Computed values

- LiSrN (space group Pnma, orthorhombic): r2SCANh volume 16.4 Å³ per atom
- 1T-chromium ditelluride: DFT-r2SCAN (remark: the magnetic order is undecided) magnetic moment 0.86 μB per atom; vs observed: saturation moment per atom 0.7 μB (magnetisation)
- LiSn2P2 (space group R-3m): rev-vdW-DF2 volume 21.9 Å³ per atom
- FeAlMoO$_{4}$ (space group Imma, orthorhombic): r2SCAN+U formation energy -2.31 eV per atom
- Co3Au3Zn2Ga4 (space group P4/mmm): DFT-r2SCAN largest atomic moment 0.91 μB, magnetisation 0.00 T, size of the spin polarisation at Fermi level 0.0 %, lead of parallel spins over the best other order -5 meV per magnetic atom
- KNaLaNbO$_{5}$ (space group P4/nmm, tetragonal): r2SCAN+rVV10 density 4.53 g/cm³, energy above competing phases -19 meV/atom, cohesive energy 6.00 eV/atom
- LuPtIn (space group P-62m), no spin: DFT-r2SCAN shear modulus 36 GPa, Young's modulus 98 GPa
- NbRe$_{2}$B (space group Cmcm, orthorhombic): DFT-r2SCAN volume 13.1 Å³ per atom
- Mn$_{2}$O(AsO$_{4}$) (space group C2/c, monoclinic): r2SCAN+U calculated least direct gap 1.17 eV
- LaTiAsO$_{6}$ (space group P312, trigonal): DFT-r2SCAN shear modulus 61 GPa, Young's modulus 162 GPa
- vanadium monoselenide (VSe) (space group P6$_{3}$/mmc, hexagonal): DFT-r2SCAN largest atomic moment 2.39 μB, magnetisation 0.00 T, lead of parallel spins over the best other order -239.6 meV per magnetic atom
- NaAu$_{2}$Si$_{2}$ (space group I4/mmm, tetragonal): DFT-r2SCAN formation energy -0.16 eV per atom
- rutile NiF2 (space group P42/mnm): r2SCAN+U magnetic moment 0.00 μB per atom
- RbK2Ag3Sb2 (space group R-3m): DFT-HSE06 calculated least direct gap 1.82 eV, density 4.63 g/cm³
- IrP$_{3}$H$_{3}$ (space group C2/m, monoclinic): DFT-r2SCAN magnetic moment 0.00 μB per atom
- Rb$_{2}$PtAs$_{2}$ (space group Cmcm, orthorhombic): r2SCAN+rVV10 density 5.73 g/cm³, cohesive energy 3.38 eV/atom